Simulation summary

PET-OMAD-S (machine-learned potential) run on NbWTe4, atomically thin sheet, in-plane εxx = εyy = -1.5% (remark: without LO-TO splitting) finished: highest zone-center phonon = 268 cm⁻¹
SevenNet-0 (machine-learned potential) run on Mn2AuZn (P4/mmm, #123), +1.5% [110] uniaxial strain (remark: not the ground state) finished: energy relative to the unstrained cell = 0.901 meV/atom, uniaxial stress, positive in tension = 1.235 GPa
rev-vdW-DF2 run on tetragonal CrB (I41/amd), -1% uniaxial strain along [100] finished: density of states within about 0.2 eV of the Fermi level = 0.516 states/eV per atom
LAK run on Pb4SnSe5 (I4/mmm), -1% biaxial strain in the (001) plane finished: volume = 30.4 Å³ per atom
DFT (PBE) run on CrTaSe4 (Cmmm, #65) (remark: doubtful: it includes the strain energy of another functional's geometry) finished: formation energy = -0.48 eV per atom
MACE-MPA-0 (machine-learned potential) run on sibirskite (CaHBO3), -2% (001) biaxial strain finished: energy relative to the unstrained cell = 3.388 meV/atom, mean in-plane stress, positive in tension = -2.520 GPa
SevenNet-0 (machine-learned potential) run on Nd2S2Te (P-3m1, #164) (remark: without LO-TO splitting) finished: highest zone-center phonon = 221 cm⁻¹
vdW-DF2 run on cubic PbTiO3 (Pm-3m) finished: bulk modulus = 157 GPa; vs experimental value: PbTiO3 (P4mm): bulk modulus = 81.56 GPa
Stillinger-Weber (force field) run on CdZnSSe (Pmm2, #25), +2.25% (100) biaxial strain finished: energy relative to the unstrained cell = 9.234 meV/atom, mean in-plane stress, positive in tension = 2.713 GPa
DFT (PBEsol) run on Hf5CP4 (R-3m, #166) finished: volume = 16.3 Å³ per atom
DFT-LDA run on H4NF (P6_3mc, #186) finished: lattice constant a = 4.341 Å, lattice constant c = 7.038 Å, density = 1.071 g/cm³, mean distance to the nearest neighbour = 1.148 Å, shortest distance from H to its first shell of neighbours = 1.059 Å, longest distance from H to its first shell of neighbours = 1.059 Å; vs experimental value: a = 4.439, c = 7.165 Å (wurtzite, 298 K), density = 1.0092 g/cm³ (wurtzite (B4))
DFT (PBEsol) run on CoPdNiSi6 (Imm2, #44), +0.8% [010] uniaxial strain finished: calculated band gap = 0.00 eV
DFT (PBE) run on Ba2NbSnO6 (P4/mmm, #123), -0.8% (110) biaxial strain finished: energy relative to the unstrained cell = 1.569 meV/atom, mean in-plane stress, positive in tension = -1.778 GPa
DFT (PBEsol) run on ScAlO3 (C2/m, #12) finished: shortest distance from Sc to its first shell of neighbours = 2.032 Å, longest distance from Sc to its first shell of neighbours = 2.169 Å
PET-OMAD-S+D3(BJ) (machine-learned potential) run on SnGeN2 (Ima2, #46) finished: volume = 13.5 Å³ per atom
DFT (PBEsol) run on hcp Mg (P6_3/mmc, #194), -2% (0001) biaxial strain finished: lowest optical phonon at the zone centre (negative if imaginary) = 127.6 cm⁻¹
PET-OMAD-S (machine-learned potential) run on Nb4V2C3 (C2/m, #12) finished: volume = 12.8 Å³ per atom
GFN1-xTB (tight binding) run on AlB4N4As (Cm, #8) finished: volume = 12.4 Å³ per atom
PW91 run on GaSb (Pm-3m, #221) finished: density of states within about 0.2 eV of the Fermi level = 0.520 states/eV per atom
DFT-LDA run on Al2B2N3Sb (P-6m2) finished: density of states within about 0.2 eV of the Fermi level = 0.458 states/eV per atom
DFT (PBE) run on cubic BAs (F-43m, #216) finished: formation energy = -0.01 eV per atom
DFT (PBEsol) run on Cs2PbSnI6 (P4/m), -3% biaxial strain in the (001) plane, other dimensions held finished: energy relative to the unstrained cell = 11.27 meV/atom, mean in-plane stress, positive in tension = -1.391 GPa
MACE-MPA-0 (machine-learned potential) run on MnRuAs (P-62m, #189) finished: volume = 15.0 Å³ per atom; vs experimental value: volume = 14.76 Å³/atom (diffraction)
revTPSS run on RuPd (P4/mmm) (remark: doubtful: it includes the strain energy of another functional's geometry) finished: formation energy = 0.27 eV per atom
vdW-DF-cx run on La4N2Te3 (Pnnm, #58) finished: electron effective mass = 0.64 electron masses
r2SCAN meta-GGA run on Hf8N5 (P-4m2, #115) finished: volume = 14.1 Å³ per atom
PET-OMAD-S (machine-learned potential) run on TaNb5N6 (Cm), -1.5% biaxial strain in the (001) plane finished: volume = 10.2 Å³ per atom
DFT (PBE) run on SnPbSSe, sheet (remark: doubtful) finished: electron affinity = 2.82 eV
PBEsol+D3 run on BiSbSe3 (R3m, #160) finished: shear modulus (Hill average) = 30.75 GPa, Young's modulus (Hill average) = 77.11 GPa, elastic constant C11 = 102.2 GPa, elastic constant C12 = 28.33 GPa, elastic constant C13 = 36.81 GPa, elastic constant C33 = 67.16 GPa
DFT (PBEsol) run on FeCoPd (P3m1, #156), +2% [0001] uniaxial strain finished: lattice constant a = 2.612 Å, lattice constant c = 6.297 Å, density = 9.869 g/cm³, mean distance to the nearest neighbour = 2.506 Å, shortest distance from Fe to its first shell of neighbours = 2.452 Å, longest distance from Fe to its first shell of neighbours = 2.647 Å
r2SCAN meta-GGA run on GaAlN2 (Pmc2_1, #26) finished: lowest optical phonon at the zone centre (negative if imaginary) = 147.5 cm⁻¹, mean electronic relative permittivity = 4.755, long-wavelength refractive index (mean over directions) = 2.180; vs experimental value: Al0.5Ga0.5N (alloy, P63mc): electronic permittivity = 4.4 (film, in the basal plane, infrared ellipsometry)
PW91 run on Ti3NbCo8 (P-4m2, #115) finished: density of states within about 0.4 eV of the Fermi level = 1.406 states/eV per atom